{"formula": "monoclinic Ta5Ag3", "sg": "#12", "case": "under biaxial strain of +1.6% in the (010) plane, other dimensions fixed", "xc": "DFT (LDA)", "D(E) averaged from about 0.2 eV below to about 0.2 eV above EF [states/eV per atom]": 0.884}
{"formula": "tetragonal SrNa2S2", "sg": "#139", "case": "in the unit cell of SrAg2S2", "xc": "DFT-PBEsol", "calculated energy gap [eV]": 2.40}
{"formula": "orthorhombic ZrIrSi", "sg": "#62", "xc": "DFT-r2SCAN", "lattice parameter along the a axis [Å]": 6.568, "unit-cell parameter b [Å]": 3.962, "cell parameter along the c axis [Å]": 7.395, "density [g/cm^3]": 10.75, "mean NN distance [Å]": 2.566, "experimental value": "a = 6.557, b = 3.942, c = 7.413 Å (orthorhombic Co2Si-type, Pnma setting, powder X-ray diffraction, on the paper's own axes)"}
{"formula": "trigonal ordered Ti0.5Hf0.5Mn2", "sg": "#164", "xc": "DFT-PBEsol", "D(E) averaged from about 0.4 eV below to about 0.4 eV above EF [states/eV per atom]": 1.314}
{"formula": "V2Pt3S4Se6", "sg": "P3m1", "case": "+0.75% biaxial strain in the (0001) plane", "xc": "r²SCAN+D3(BJ)", "D(E) averaged from about 0.4 eV below to about 0.4 eV above EF [states/eV per atom]": 0.424, "spin polarization ratio near the Fermi energy [%]": 69.08, "maximum spin magnetic moment on a single atom [μB]": 1.522, "elastic strain energy [meV atom⁻¹]": 0.942, "average in-plane stress (tensile positive) [GPa]": 0.923}
{"formula": "monoclinic HfVO4", "sg": "#12", "xc": "DFT-HSE06", "shortest V nearest-neighbour distance [Å]": 1.661, "maximum first-shell V–neighbour separation r_max [Å]": 1.661}
{"formula": "FePSe", "sg": "P21/c", "case": "-1.5% uniaxial strain along [001]", "xc": "DFT-HSE06", "lattice parameter along the a axis [Å]": 5.645, "unit-cell parameter b [Å]": 5.691, "cell parameter along the c axis [Å]": 5.636, "density [g/cm^3]": 6.570, "mean NN distance [Å]": 2.258, "shortest P nearest-neighbour distance [Å]": 2.264, "experimental value": "unstrained FePSe (arsenopyrite type, P21/c): density = 6.2 g/cm³ (298 K, X-ray density)"}
{"formula": "orthorhombic ordered InP0.25As0.75", "sg": "#38", "xc": "rSCAN", "volume per atom [A^3/atom]": 27.8}
{"formula": "monoclinic ordered RuSi0.5Ge0.5", "sg": "#4", "xc": "HSEsol", "calculated energy gap [eV]": 0.64, "experimental value": "RuSi0.5Ge0.5 (alloy, P213): band gap = 0.2 eV (electrical transport)"}
{"formula": "MnFe4Pt3Pd4", "sg": "Pmmm", "xc": "DFT-PBEsol", "remark": "not the ground state; doubtful: it relaxed to a cell whose proportions differ from the given one's by over 8%", "volume per atom [A^3/atom]": 13.7}
{"formula": "monoclinic CH7P7Se4", "sg": "#7", "xc": "rVV10", "B0 [GPa]": 14}
{"formula": "InNbO4", "sg": "P2/c", "xc": "DFT-HSE06", "shortest O nearest-neighbour distance [Å]": 1.872, "maximum first-shell O–neighbour separation r_max [Å]": 2.143}
{"formula": "tetragonal Pb2CaNBi", "sg": "#123", "xc": "PET-OMat-S (machine-learned potential)", "B0 [GPa]": 52}
{"formula": "tetragonal Mo2Au", "sg": "#139", "case": "at a pressure of 5 GPa", "xc": "PET-OMAD-S (machine-learned potential)", "volume per atom [A^3/atom]": 15.4}
{"formula": "tetragonal FeIr4Zn2Sn", "sg": "#123", "xc": "MACE-MPA-0 (machine-learned potential)", "remark": "doubtful: it relaxed to a cell whose proportions differ from the given one's by over 8%", "E_form [eV per atom]": -0.11}
{"formula": "montroydite (mercury(II) oxide)", "sg": "#62", "xc": "ωB97X", "calculated Eg (direct) [eV]": 7.897}